With r²SCAN, we obtain for KYbO₂ (I4̄2d) a magnetic moment per atom of 0.25 μ_B/atom. In the lab, KYbO2 (R-3m) shows a saturation moment per atom of 0.3675 μB (powder, 0.54 K, pulsed-field magnetization).
Calculations on Nb₂V₃Ir (P6₃/mmc) with r²SCAN yield a calculated density of 9.67 g cm⁻³, a signed distance to the hull of all other phases (positive above) of 1 meV atom⁻¹, an atomisation energy per atom of 6.04 eV atom⁻¹ and a total density of states (TDOS) at EF of 0.89 per eV per atom.
Calculations on MoF₄ (Cmmm) with r2SCAN+U yield a calculated density of 4.99 g cm⁻³.
Calculations on MnRhPtSn (I4̄m2) with r²SCAN yield a ΔEf of -0.57 eV atom⁻¹.
Calculations on anti-NiAs-type NbN with derived from r2SCAN and from the RPA on formation and cohesion (on PBEsol's orbitals) yield a ΔEf(RPA) − ΔEf(DFT) of 0.12 eV atom⁻¹.
With GGA-PBEsol, we obtain for Li3EuMoN4 (I222) a Hubbard-I promotion energy of an f electron into empty conduction states of 7.6 eV.
Calculations on Cs₂Pb₂O₅ (C2/m) with r²SCAN yield a magnetic moment per atom of 0.00 μ_B/atom.
Calculations on CsLa2CuSe4 (R3m) (no spin) with r2SCAN+rVV10 yield a V/N of 30.4 Å³/atom. In the lab, CsLa2CuSe4 (Cmcm) shows a volume of 29.83 Å³/atom (diffraction).
Calculations on ThUTe₂ (P4/mmm) with GGA-PBE yield a maximum on-site magnetic moment of 2.91 μ_B, a saturation magnetization of 0.00 T, a Fermi-level spin polarization magnitude of 0.0 % and an energy change from FM to the most stable non-FM ordering of -53 meV per magnetic atom.
With r²SCAN, we obtain for NaNi₃AlO₅ (P2₁/m) a magnetic moment per atom of 0.00 μ_B/atom.
Calculations on Hg2CdO2 (C2/m) with r2SCAN+rVV10 yield a ΔEf of -0.70 eV atom⁻¹.
Calculations on Cr₃S₂Cl₂ (P1̄) with r2SCAN+rVV10 yield a calculated density of 3.65 g cm⁻³ and an atomisation energy per atom of 3.97 eV atom⁻¹.
Calculations on CsFe₂F₆ (Imma) with r2SCAN+U yield a maximum on-site magnetic moment of 4.06 μ_B, a saturation magnetization of 0.00 T and an energy change from FM to the most stable non-FM ordering of -39 meV per magnetic atom.
With r²SCAN, we obtain for BaPbCu₄O₆ (C222₁) a calculated density of 6.96 g cm⁻³ and an atomisation energy per atom of 4.30 eV atom⁻¹.
Calculations on RbNaCdTe2 (P3m1) with HSEsol yield a computed Eg of 1.36 eV.
Calculations on ordered Li₃MoI₄.₅Br₁.₅ (P6̄2m) with r2SCAN+D4 yield a ΔEf of -1.03 eV atom⁻¹.
With r2SCANh, we obtain for Li₅Cu₃Se₄ (P4̄3m) a computed smallest valence-to-conduction band separation at the same k-point of 2.18 eV, a calculated density of 4.50 g cm⁻³ and a signed distance to the hull of all other phases (positive above) of 15 meV atom⁻¹.
With HSE, we obtain for RaSiF6 (R-3m) a computed smallest valence-to-conduction band separation at the same k-point of 9.53 eV, a calculated density of 5.41 g cm⁻³ and a signed distance to the hull of all other phases (positive above) of -141 meV atom⁻¹.
With r2SCAN+rVV10, we obtain for Bi₂InTe₃Cl₃ (R3) a ΔEf of -0.77 eV atom⁻¹.
Calculations on Cu₅ScS₄ (P4̄2m) with r²SCAN yield a V/N of 16.7 Å³/atom.
With PBEsol+DMFT at 600 K, we obtain for Mg₂FeO₄ (C2/c) (double counting: following, kelvin: 600) a share of the density of states projected onto magnetic ions at the poorer edge of that gap of 42 %.
With r²SCAN, we obtain for PbGeF₈ (R3̄) a V/N of 12.1 Å³/atom.
Calculations on Be₂B₆N₇ (R3̄m) with r²SCAN yield a magnetic moment per atom of 0.00 μ_B/atom.
Calculations on Eu₂MgSi₂ (P4/mbm) with r²SCAN yield a maximum on-site magnetic moment of 6.78 μ_B, a saturation magnetization of 1.36 T, a Fermi-level spin polarization magnitude of 84 % and an energy change from FM to the most stable non-FM ordering of 35 meV per magnetic atom.
Calculations on CsMnWCl₇ (P4₂/mmc) with r2SCAN+rVV10 yield a signed distance to the hull of all other phases (positive above) of 38 meV atom⁻¹.
Calculations on GdNbO₄ (I4₁/a) with r2SCAN+rVV10 yield a V/N of 12.6 Å³/atom.
Calculations on Tb₆Co₂Ga (Immm) with r²SCAN (remark: 4f moments left out) yield a magnetic moment per atom of 0.00 μ_B/atom.
With the learned potential PET-OMATPES, at its own relaxed structure and not DFT's, we obtain for Mn2Pb15S3 (R-3m) an equilibrium volume predicted by a machine-learned interatomic potential of 27.90 Å³/atom, a MLIP formation energy (MLIP-relaxed structures) of -0.250 eV atom⁻¹ and an energy relative to competing phases from a machine-learning potential at its own optimized geometries of 31 meV atom⁻¹.
Calculations on Rb₂NiFeCl₆ (P4/mmm) with r2SCAN+U+rVV10 yield a calculated density of 3.53 g cm⁻³ and a signed distance to the hull of all other phases (positive above) of 29 meV atom⁻¹.
With HSE, we obtain for CuMg2AlSe4 (I-42m) a V/N of 24.1 Å³/atom.
With r²SCAN, we obtain for SrCu2O3 (Cmmm) a V/N of 13.2 Å³/atom.
Calculations on SrTiWO6 (F-43m) with r²SCAN yield a ΔEf of -2.93 eV atom⁻¹.